Crystal & Symmetry & Case & experiment & Method & Remark & Result \\
\hline
PdSrTl & P$\bar{6}$2m, #189 & - & - & HSE06 & - & minimum optical phonon frequency ω$_{min}$ at the Γ point (imaginary modes negative) 53.05 cm-1 \\
Au$_2$BaO$_8$Sr & P1, #1 & - & - & GW (G0W0 from r2SCAN) & - & calculated band gap E$_g$ 2.09 eV \\
AgCoFeV & Pmmm, #47 & - & - & PBEsol+SOC & doubtful & magnetic moment per atom 0.23 μ_B/atom \\
Rb2PbCl4 & C2/m & - & - & PBEsol & - & E$_f$ -1.64 eV/atom \\
Cd4MgIn3 & R-3m & - & - & HSE06 & - & mean density of states in a window of roughly ±0.2 eV centred on E$_F$ 0.381 states/eV per atom \\
Sr2Cu2HgO2Se2 & I4/mmm & - & - & MACE-MPA-0 (machine-learned potential) & - & minimum optical phonon frequency ω$_{min}$ at the Γ point (imaginary modes negative) -38.75 cm-1 \\
CaO$_5$Ti$_2$ & P$\bar{1}$, #2 & fixed CaGe$_2$O$_5$ cell & - & PBEsol & - & hole effective mass m$_h$* harmonically averaged over directions 1.374 m0; median energy of optical excitations 6.544 eV \\
CdIn2S4 & R3m & - & CdIn2S4 (Fd-3m): volume 22.48 Å³/atom (diffraction) & PET-OMAD-S+D3(BJ) (machine-learned potential) & - & volume 23.2 A^3/atom \\
SeSiZn & P3m1, #156 & P = 1 GPa & - & rMS-RPBEl & - & volume 18.1 A^3/atom \\
AlIn$_2$O$_6$Ru & R$\bar{3}$, #148 & - & - & MACE-MPA-0 (machine-learned potential) & - & volume 11.2 A^3/atom \\
Mg$_3$Pb$_3$Se$_5$Te & P3m1, #156 & fixed Mg$_3$Cd$_3$Se$_5$Te cell & - & r²SCAN & - & average nearest-neighbor distance ⟨d$_{NN}$⟩ 2.624 Å; average of the 4 shortest interatomic distances from the Pb site 2.869 Å \\
CH$_4$N$_2$Se & P2$_1$2$_1$2, #18 & P = 3 GPa & - & HSE06+D3 & - & maximum first-shell H–neighbour separation r$_{max}$ 1.018 Å; ΔV/V -16.33 % \\
ClHSSn & R3m, #160 & - & - & rev-vdW-DF2 & doubtful: it relaxed to a cell whose proportions differ from the given one's by over 8% & E$_f$ 0.00 eV/atom \\
Fe2IrZn & Cmmm & spins parallel & - & r²SCAN & doubtful: it relaxed to a cell whose proportions differ from the given one's by over 8% & mean density of states in a window of roughly ±0.4 eV centred on E$_F$ 0.565 states/eV per atom; spin polarisation near the Fermi level -30.04 %; maximum local spin moment 3.079 Bohr magnetons \\
Mo$_3$Pt$_5$ & Pmm2, #25 & +3.6% strain applied along the [100] axis & - & optB88-vdW & - & mean density of states in a window of roughly ±0.2 eV centred on E$_F$ 0.869 states/eV per atom \\
Ir$_6$MnRh & Fmmm, #69 & - & - & PBEsol & - & spin polarisation near the Fermi level 3.79 %; maximum local spin moment 2.328 Bohr magnetons \\